Si3 Ti2 Zr3 (P6₃/mcm) by RPBE → average volume per atom 18 Å³ per atom
LaTaO₄ (lanthanum tantalate) (P4̄m2), at 4 GPa by DFT (PBEsol) → average volume per atom 12 Å³ per atom; vs lab value: LaTaO4 (Cmc21) at ambient pressure: volume = 13.72 Å³/atom (diffraction)
Ge6 Si5 Sn1 (C2) by DFT (PBE) → average volume per atom 23 Å³ per atom
zinc-blende cadmium sulfide (F4̄3m) by MACE-MPA-0 (machine-learned potential) → average volume per atom 26 Å³ per atom; vs lab value: volume = 24.81 Å³/atom (diffraction)
rock-salt gallium nitride (Fm3̄m) by DFT (r2SCAN) → average volume per atom 9 Å³ per atom; vs lab value: GaN (P63mc): volume = 11.52 Å³/atom (diffraction)
LaNbO4 (P-4m2) by DFT (r2SCAN) → average volume per atom 13 Å³ per atom; vs lab value: LaNbO4 (C2/c): volume = 13.85 Å³/atom (diffraction)
Ni2FeCo (Pmm2) by MEAM (force field) → average volume per atom 11 Å³ per atom
NaCl-type silver fluoride by DFT (PBEsol) → average volume per atom 15 Å³ per atom; vs lab value: volume = 14.89 Å³/atom (diffraction)
C15 SrRh₂ by DFT (PBEsol) → average volume per atom 18 Å³ per atom
NbZrN2 (P-6m2) by LAK → average volume per atom 12 Å³ per atom
F6 K2 Ru1 Tl1 (Fm3̄m) by MACE-MPA-0 (machine-learned potential) → average volume per atom 20 Å³ per atom
Sr2SnTiO6 (P4/mmm) by rigid-ion Morse (force field) → average volume per atom 13 Å³ per atom
As2 Ga2 In1 P1 (I4̄m2) by PET-MAD-S 1.6 (machine-learned potential) → average volume per atom 24 Å³ per atom
Al1 Co1 Mo1 Ti1 (F4̄3m) by EAM (force field) → average volume per atom 16 Å³ per atom
AgCuS (Cmcm), +3% biaxial strain in the (001) plane by DFT (PBEsol) (remark: doubtful: it relaxed to a cell whose proportions differ from the given one's by over 8%) → average volume per atom 17 Å³ per atom; vs lab value: unstrained AgCuS (Cmcm): volume = 18.00 Å³/atom (diffraction)
Ge1 Si1 Ta1 V1 (Pmm2), at 16 GPa by DFT (PBE) → average volume per atom 14 Å³ per atom